Computed values

Sc<sub>2</sub>InSe<sub>4</sub>Cl (C2/m, No. 12) was studied in GGA-PBEsol, where its bulk modulus equals 71 GPa.

Within PET-OMat-S (machine-learned potential), ordered Al<sub>0.5</sub>Ga<sub>0.5</sub>Sb<sub>0.75</sub>As<sub>0.25</sub> (P3m1, No. 156) is found to have a bulk modulus of 49 GPa.

IrRh<sub>2</sub>Fe<sub>3</sub>Pt<sub>2</sub> (Fmmm, No. 69) was studied in MACE-MPA-0 (machine-learned potential), where its bulk modulus equals 229 GPa.

Ti<sub>4</sub>Ag<sub>3</sub>AuHg<sub>8</sub> (I4/mmm, No. 139) was studied in MACE-MPA-0 (machine-learned potential), where its bulk modulus equals 83 GPa.

Ni<sub>2</sub>CuSn (P4/mmm, No. 123) (using the Pd<sub>2</sub>CuSn cell parameters) was studied in GGA-PBEsol, where its bulk modulus equals 68 GPa.

Mg<sub>3</sub>Al<sub>2</sub>O<sub>6</sub> (R3m, No. 160) was studied in GGA-PBEsol, where its bulk modulus equals 159 GPa.

Within PET-OMat-S (machine-learned potential), LaMn2Sn2N (Cmmm) is found to have a bulk modulus of 78 GPa.

Within r²SCAN, ZrHf<sub>2</sub>N (P4/nmm, No. 129) is found to have a bulk modulus of 145 GPa.

Within r²SCAN, rock-salt InSb (Fm-3m) (at 1 GPa) is found to have a bulk modulus of 60 GPa. When InSb (F-43m) at ambient pressure is measured, the bulk modulus is 46.9 GPa (298 K, from single-crystal elastic constants).

Within PET-OMat-S (machine-learned potential), Ga<sub>4</sub>Al<sub>3</sub>P<sub>6</sub>As (R3m, No. 160) is found to have a bulk modulus of 76 GPa.

V<sub>6</sub>CrMn (Cmmm, No. 65) was studied in PET-OMat-S (machine-learned potential), where its bulk modulus equals 195 GPa.

Co<sub>4</sub>PtCu (P-6, No. 174) was studied in GGA-PBEsol, where its bulk modulus equals 231 GPa.

Within GFN1-xTB (tight binding), Cu<sub>7</sub>Tl (Fm-3m, No. 225) is found to have a bulk modulus of 60 GPa.

Within rVV10, rhombohedral Cu2RhBr6 (#148) (at the lattice parameters of Cu2RhCl6) is found to have a bulk modulus of 62 GPa.

Cu<sub>2</sub>InO<sub>4</sub> (I4<sub>1</sub>/a, No. 88) was studied in MACE-MPA-0 (machine-learned potential), where its bulk modulus equals 136 GPa.

Within MACE-MPA-0 (machine-learned potential), K2Te5 (C2/m) is found to have a bulk modulus of 12 GPa.

La6BiSbO6 (Cm) was studied in MACE-MPA-0 (machine-learned potential), where its bulk modulus equals 75 GPa.

MgCu4P2 (P42/mnm) was studied in MACE-MPA-0 (machine-learned potential), where its bulk modulus equals 104 GPa.

Pb<sub>2</sub>LaBiO<sub>6</sub> (C2/m, No. 12) was studied in GGA-PBEsol, where its bulk modulus equals 87 GPa.

Fe<sub>2</sub>CoNi<sub>3</sub> (P2/m, No. 10) was studied in PET-OMat-S (machine-learned potential), where its bulk modulus equals 178 GPa.

Within PET-OMat-S (machine-learned potential), Y<sub>2</sub>Mn<sub>3</sub>CoGe<sub>4</sub> (P-4m2, No. 115) is found to have a bulk modulus of 105 GPa.

Within SevenNet-0 (machine-learned potential), Mo<sub>2</sub>Ru<sub>3</sub>IrCo<sub>2</sub> (Pmm2, No. 25) is found to have a bulk modulus of 244 GPa.

hafnium germanate (HfGeO<sub>4</sub>) (Cmmm, No. 65) was studied in MACE-MPA-0 (machine-learned potential), where its bulk modulus equals 195 GPa. Experimentally, HfGeO4 (I41/a) has a bulk modulus of 242 GPa (high-pressure angle-dispersive powder X-ray diffraction).

Au<sub>3</sub>Mg (I4/mmm, No. 139) was studied in EAM (force field), where its bulk modulus equals 132 GPa.

Within GGA-PBEsol, AgLi<sub>2</sub>LaBi<sub>2</sub> (P-3m1, No. 164) is found to have a bulk modulus of 49 GPa.

Sr<sub>2</sub>NiPt<sub>3</sub>Si<sub>4</sub> (P-4m2, No. 115) was studied in r²SCAN, where its bulk modulus equals 119 GPa.

Within PET-OMat-S (machine-learned potential), Zn3STe2 (Imm2) is found to have a bulk modulus of 48 GPa.

ordered PdTe<sub>0.5</sub>Se<sub>0.5</sub>S (P1, No. 1) (P1-type order, 44% pairs of dissimilar atoms) was studied in PET-MAD-S 1.6 (machine-learned potential), where its bulk modulus equals 34 GPa.

Within GGA-PBEsol, CaCu<sub>2</sub>Al (R-3m, No. 166) is found to have a bulk modulus of 61 GPa.

CaLaAg<sub>2</sub>Pb<sub>2</sub> (P-3m1, No. 164) was studied in GGA-PBEsol, where its bulk modulus equals 56 GPa.

Na<sub>2</sub>H<sub>4</sub>InO<sub>4</sub>Cl (P4/nmm, No. 129) was studied in MACE-MPA-0+D3(BJ) (machine-learned potential), where its bulk modulus equals 29 GPa.

Within EAM (force field), CuTa<sub>4</sub>W<sub>5</sub> (P4/mmm, No. 123) is found to have a bulk modulus of 238 GPa.